Calculations on cubic silicon dicarbodiimide (Si(CN2)2) [Pn-3m] with G0W0 from r2SCAN yield a theoretical G0W0 band gap of 6.99 eV.

Calculations on antiperovskite Sc3InB [Pm-3m] with r²SCAN yield a B_0 of 83 GPa.

With r2SCAN with the RPA's correction, we obtain for neutral v_N in baddeleyite-type niobium oxynitride [P2_1/c] a RPA-corrected E_f(V_N) of 2.00 eV.

Calculations on Pd4Au3Sn [I4/mmm] with r²SCAN yield a ρ_calc of 14.30 g/cm³, an energy relative to competing phases of 13 meV per atom, a cohesive energy (E_coh) of 4.00 eV/atom and a total density of states (TDOS) at E_F of 0.37 per eV per atom.

Calculations on the (100) surface of Cs2BaP2O7 [P21/c] with band alignment in G0W0 (on r2SCAN's bands) yield a G0W0 ionization potential of the most stable surface of 7.44 eV and an E_vac − E_CBM (G0W0, most stable face) of -0.55 eV.

With r2SCAN, from the Fermi surface, we obtain for triclinic Ag5Al4 [P-1] a mean plasma frequency of 5.92 eV.

With the study of a defect (r2SCAN, against HSE06's band edges), we obtain for interstitial N in Al2SiTe [I-42d] a defect formation energy for a midgap Fermi level, minimized over the allowed atomic chemical potentials of 3.33 eV and an interstitial formation energy at mid-gap (elemental reference) of 0.07 eV.

Calculations on a hexagonal Ti5ZnGa3(10-10) slab [P6_3/mcm] with r²SCAN yield a H adsorption energy (r2SCAN) of -1.26 eV, a S adsorption energy (r2SCAN) of -3.41 eV and an E_ads(H) − E_ads(S) (r2SCAN) of 2.15 eV.

Calculations on trigonal CaIr2P2 [P3_221] with HSE yield a theoretical electronic band gap of 0.75 eV.

With r²SCAN, we obtain for orthorhombic Hf2BN [Cmcm] a shear elastic modulus of 148 GPa and a Young's modulus of 365 GPa.

Calculations on a cubic VCr(110) slab [Pm-3m] (no spin) with GGA-PBEsol yield a surface energy of 3.23 J m-2.

With r²SCAN, we obtain for FeCo3Ni3 [P63/m] a largest atom-resolved magnetic moment of 2.98 μB, a magnetisation μ_0M of 1.57 T, an abs(P(E_F)) of 53 % and an energetic preference for ferromagnetism over the lowest-lying alternative ordering of 97 meV per magnetic atom.

Calculations on monoclinic Cu4Al4(TeO4)(SO4)7 [Cm] (gap: own, wavelength: 589, thickness: 500) with r²SCAN yield a theoretical blueshift of the optical absorption onset from the electronic band gap of 0.03 eV, a theoretical Kane energy E_P of the lowest direct interband transition of 0.02 eV, a refractive index at a wavelength of 589 nm of 1.93 and a Δn at 589 nm of 0.331.

Calculations on the (10-1) surface of Bi2AlS4Br [C2/m] with r2SCAN+D4 yield a surface energy of 0.26 J m-2.

As measured, RuAs2 (Pnnm) has a band gap of 0.69 eV (powder, temperature-dependent resistivity). With an optimally tuned hybrid with spin-orbit coupling and HSE06's permittivity, we obtain for marcasite-type ruthenium diarsenide (permittivity: HSE06) a theoretical electronic band gap of 0.74 eV.

Calculations on a monoclinic Tl2Hg3S4(001) slab [C2/c] with r2SCAN+rVV10 yield a depth of the conduction band minimum below the vacuum level in semilocal DFT of 3.48 eV and a depth of the valence band maximum below the vacuum level in semilocal DFT of 5.25 eV.